First-principles data

Formula	Symmetry	System	Theory	Remark	Result	lab value
copper iron silicide Cu3FeSi4	No. 146	-	PBE	-	V/N 12 Å³ per atom	-
In2Al3AsSb4	Imm2	-	rSCAN	doubtful: it includes the strain energy of another functional's geometry	formation energy per atom -0.3 eV per atom	-
NbTi2MoN4	P4/mmm	at 6 GPa	PBE	-	average DOS within approximately ±0.2 eV of the Fermi level 0.520 states/eV per atom	-
WGe2SiO8	No. 35	-	LDA	-	formation energy per atom -2.2 eV per atom	-
CdHgSTe	P3m1	-	AM05	-	V/N 29 Å³ per atom	-
ruthenium cobalt nickel silicide RuCoNiSi6	No. 107	-	PBE	-	formation energy per atom -0.4 eV per atom	-
NbWS4	-	sheet, +4% biaxial strain in its plane	PBEsol	-	⟨d_NN⟩ 2.435 Å; thickness d from the bottommost to the topmost atom 3.037 Å; d_min(Nb–first shell) 2.468 Å; distance from Nb to its farthest first-shell neighbor 2.504 Å	-
Al2GaSb2As	No. 8	-	PBE0@PBE	-	computed E_gap 1.5 eV	-
Ta2Nb2Mo2C3	C2/m	+3% biaxial strain in the (001) plane, other dimensions held	PBEsol	-	computed E_gap 0.0 eV	-
D022 TaAl3	I4/mmm	-	LDA	-	V/N 15 Å³ per atom	volume = 15.75 Å³/atom (293 K, diffraction)
gold scandium selenide AuScSe2	No. 156	-	HSE03	-	computed E_gap 0.6 eV	-
zinc-blende aluminum phosphide	No. 216	+1.5% uniaxial strain along [001]	PBEsol	-	strain energy 1.212 meV/atom; uniaxial normal stress (compression negative) 1.296 GPa	-
Pb3STe2	No. 139	-	HSE03	-	computed E_gap 0.6 eV	-
RbKCl2	P4/mmm	+0.5% uniaxial strain along [100]	HSE06	-	computed minimum direct band gap 6.186 eV	-
Ni2Pd2SiGe3	No. 6	+1.2% biaxial strain in the (001) plane	PBE	-	average DOS within approximately ±0.2 eV of the Fermi level 0.316 states/eV per atom; strain energy 2.238 meV/atom; mean in-plane stress (negative in compression) 2.086 GPa	-
Fe2PdPt3Ni2 intermetallic	No. 47	-	MACE-MPA-0 (machine-learned potential)	-	formation energy per atom -0.2 eV per atom	-